{"compound": "CdCu4O5", "space_group": "#119", "method": "PBEsol", "ΔE_f [eV per atom]": -0.6}
{"compound": "Mn3Zn", "space_group": "#139", "method": "r2SCAN", "remark": "doubtful: it includes the strain energy of another functional's geometry", "ΔE_f [eV per atom]": 0.0}
{"compound": "Sr2CaPb3O9", "space_group": "#65", "method": "PBEsol", "remark": "doubtful: it includes the strain energy of another functional's geometry", "ΔE_f [eV per atom]": -1.6}
{"compound": "TaSiC2", "space_group": "#160", "method": "PET-OMat-S (machine-learned potential)", "ΔE_f [eV per atom]": 0.1}
{"compound": "Sn4Se5S3", "space_group": "#156", "method": "PET-MAD-S 1.6+D3(BJ) (machine-learned potential)", "ΔE_f [eV per atom]": -0.5}
{"compound": "orthorhombic GeS", "space_group": "Pnma", "observed": "formation enthalpy = -17 kcal/mol (298 K)", "method": "MACE-MPA-0 (machine-learned potential)", "remark": "doubtful: it includes the strain energy of another functional's geometry", "ΔE_f [eV per atom]": -0.3}
{"compound": "TaNbS2Te2", "space_group": "P-6m2", "method": "PBE+D3(BJ)", "ΔE_f [eV per atom]": -0.8}
{"compound": "SrLi3AuSb2", "space_group": "#160", "method": "LDA", "remark": "doubtful: it includes the strain energy of another functional's geometry", "ΔE_f [eV per atom]": -0.8}
{"compound": "ZrTiO4", "space_group": "I-4m2", "observed": "ZrTiO4 (Pbcn): formation enthalpy = -2024.1 kJ/mol (298 K)", "method": "MACE-MPA-0+D3(BJ) (machine-learned potential)", "ΔE_f [eV per atom]": -3.3}
{"compound": "GaIn2N3", "space_group": "Cmcm", "method": "vdW-DF-C09", "remark": "doubtful: it includes the strain energy of another functional's geometry", "ΔE_f [eV per atom]": -0.2}
{"compound": "Sn3Ge5", "space_group": "#156", "method": "SCAN", "remark": "doubtful: it includes the strain energy of another functional's geometry", "ΔE_f [eV per atom]": 0.1}
{"compound": "In3GaAs4", "space_group": "#156", "method": "r2SCAN", "ΔE_f [eV per atom]": -0.4}
{"compound": "BaSi", "space_group": "#63", "observed": "formation enthalpy = -100.2 kJ/mol, or -0.5193 eV/atom (powder, Knudsen effusion vapour pressures)", "method": "rSCAN", "remark": "doubtful: it includes the strain energy of another functional's geometry", "ΔE_f [eV per atom]": -0.5}
{"compound": "ScNbS4", "space_group": "#187", "method": "PBE", "remark": "doubtful: it includes the strain energy of another functional's geometry", "ΔE_f [eV per atom]": -1.1}
{"compound": "Sn5SeTe4", "space_group": "#139", "method": "PET-OMAD-S (machine-learned potential)", "ΔE_f [eV per atom]": -0.3}
{"compound": "Mg4TeSeS2", "space_group": "#8", "method": "MS2", "remark": "doubtful: it includes the strain energy of another functional's geometry", "ΔE_f [eV per atom]": -1.3}
{"compound": "GaFeO3", "space_group": "#148", "method": "WC", "remark": "doubtful: it includes the strain energy of another functional's geometry", "ΔE_f [eV per atom]": -1.5}
{"compound": "Cd3SSe2", "space_group": "#119", "method": "PET-OMat-S (machine-learned potential)", "ΔE_f [eV per atom]": -0.6}
{"compound": "ZrSi2O6", "space_group": "#21", "method": "LDA", "ΔE_f [eV per atom]": -3.2}
{"compound": "Pd2Ni2SiGe3", "space_group": "#6", "method": "LAK", "remark": "doubtful: it includes the strain energy of another functional's geometry", "ΔE_f [eV per atom]": -0.2}
{"compound": "TiWMoC2", "space_group": "R3m", "method": "PET-OMat-S (machine-learned potential)", "ΔE_f [eV per atom]": -0.3}
{"compound": "SmMn2BSi", "space_group": "#63", "method": "PBE", "ΔE_f [eV per atom]": -0.3}
{"compound": "Ti4AlN3", "space_group": "#194", "method": "PET-OMat-S (machine-learned potential)", "ΔE_f [eV per atom]": -1.5}
{"compound": "CdMnSSe", "space_group": "#160", "method": "LDA", "remark": "not the ground state; doubtful: it includes the strain energy of another functional's geometry", "ΔE_f [eV per atom]": -0.3}